Task: estimate the PBEsol result for delafossite AgAlO2 (R-3m, no. 166) (-2.4% uniaxial strain along [0001]).
Answer: volume 10.8 Å³/atom
Experimentally, unstrained AgAlO2 (P63/mmc) has a volume of 11.09 Å³/atom (diffraction).

Q: What does PBEsol give for Ge2ZrTiO6 (I4mm)?
A: The hole mass (harmonic mean over directions) is 0.642 m_e.

Task: estimate the HSE06@PBE result for Nb1 O5 Ta1 (Pm, no. 6) (+3% uniaxial strain along [001]).
Answer: computed smallest direct gap 4.567 eV

Task: estimate the PBEsol result for Mg1 S1 (P6_3mc, no. 186).
Answer: mean electron mass 0.25 m_e

Task: estimate the PBE+D3(BJ) result for Bi8 S1 Se3 (P3m1, no. 156).
Answer: energy of formation -0.19 eV/atom

Task: estimate the RPBE result for BaCaTi2O6 (P4mm) (remark: doubtful).
Answer: hole mass (harmonic mean over directions) 1.600 m_e

Q: What does LDA give for Ge1 Si1 V1 (P4mm, no. 99)?
A: The energy of formation is -0.34 eV/atom.

Q: What does GLLB-SC give for rutile MgF2?
A: The mean electron mass is 0.60 m_e.

Q: What does HSE06+D3(BJ) give for antifluorite Mg2Pb (at 1.5 GPa)?
A: The computed band gap is 0.31 eV.

Q: What does SevenNet-0 (machine-learned potential) give for Mo1 Ni2 Rh1 (P3m1, no. 156)?
A: The volume is 13.2 Å³/atom.

Task: estimate the HSE06@PBE result for Ag1 Al1 As2 P2 (C2, no. 5) (at 1 GPa).
Answer: computed smallest direct gap 1.886 eV

Task: estimate the PBE result for As1 Mn1 Pd2 (Fm-3m, no. 225).
Answer: density of states within about 0.2 eV of the Fermi level 0.382 states/eV per atom, mean Fermi velocity 5.615 10⁵ m/s, spin polarisation near the Fermi level 9.46 % and largest spin moment on one atom 4.423 μB

Q: What does PBEsol give for Ga2 In1 N2 Sb1 (Imm2, no. 44)?
A: The bulk modulus is 93 GPa.

Q: What does rev-vdW-DF2 give for Cr1 Se4 Tl2 Zn3 (P-4m2, no. 115)?
A: The volume is 23.6 Å³/atom.

Q: What does r2SCAN give for Ba2 La1 Nb1 O6 (C2/m, no. 12) (-2.4% biaxial strain in the (010) plane, other dimensions held)?
A: The energy relative to the unstrained cell is 19.39 meV/atom and the mean in-plane stress, positive in tension is -8.482 GPa.

Task: estimate the revPBE result for Ge1 N2 Zr1 (R-3m, no. 166).
Answer: computed smallest direct gap 1.149 eV

Q: What does GW (G0W0 from PBE) give for 1T-HfSe2 (+2.25% shear strain between [11-20] and [0001])?
A: The computed smallest direct gap is 2.079 eV.
In experiments on unstrained HfSe2 (1T, P-3m1), the smallest direct gap is 2.02 eV (reflectivity).

Q: What does PBE give for Hf2 La1 Na1 O6 (Amm2, no. 38)?
A: The volume is 13.9 Å³/atom.

Q: What does PET-MAD-S 1.6 (machine-learned potential) give for C1 N1 Nb1 Ta1 (P3m1, no. 156) (-1.5% uniaxial strain along [0001])?
A: The volume is 13.6 Å³/atom.

Task: estimate the PBE result for Sn3Ge7C2 (Cm).
Answer: volume 22.1 Å³/atom

Task: estimate the r2SCAN result for Al1 N3 Sc1 Y1 (P3m1, no. 156).
Answer: computed smallest direct gap 2.995 eV

Task: estimate the optB86b-vdW result for Hf1 Nb2 O8 V1 (Cmmm, no. 65) (+1.6% uniaxial strain along [001]).
Answer: net moment 0.24 μB/atom

Task: estimate the PBE result for a sheet of SnSe2.
Answer: ionization energy 6.05 eV

Task: estimate the PBE result for Na2 O1 S1 (P31m, no. 157) (+1% biaxial strain in the (0001) plane).
Answer: volume 18.3 Å³/atom

Q: What does rev-vdW-DF2 give for SnGe7S2Se6 (Pm) (+1.6% biaxial strain in the (001) plane)?
A: The volume is 24.0 Å³/atom.

Task: estimate the LDA result for Bi4 Sn1 Te7 (P-3m1, no. 164) (+0.75% biaxial strain in the (0001) plane).
Answer: volume 32.9 Å³/atom

Q: What does PBE give for rhombohedral BaTiO3 (R3m) (remark: doubtful: it includes the strain energy of another functional's geometry)?
A: The energy of formation is -3.10 eV/atom.
As measured, BaTiO3 (P4mm) has a formation enthalpy of -1659.8 kJ/mol (298 K).

Task: estimate the PET-OMat-S (machine-learned potential) result for Cd1 Mg4 O5 (I-4m2, no. 119) (-2.4% biaxial strain in the (001) plane).
Answer: energy relative to the unstrained cell 5.183 meV/atom and mean in-plane stress, positive in tension -2.777 GPa

Q: What does CHGNet 0.3.0 (machine-learned potential) give for Ge1 Ni4 Si3 (P2_1, no. 4) (-3% biaxial strain in the (001) plane)?
A: The energy relative to the unstrained cell is 6.277 meV/atom and the mean in-plane stress, positive in tension is -2.937 GPa.

Q: What does LDA give for a 2D sheet of Ga1 In3 Te4 (on the lattice of In3GaSe4) (remark: doubtful)?
A: The electron affinity is 3.95 eV.

Q: What does PBE give for Hf1 Si8 Ti2 Zr1 (Cm, no. 8)?
A: The volume is 15.5 Å³/atom.

Q: What does r2SCAN give for a 2D sheet of Mo3 Re1 S8 (+2% biaxial strain in its plane)?
A: The computed band gap is 0.00 eV.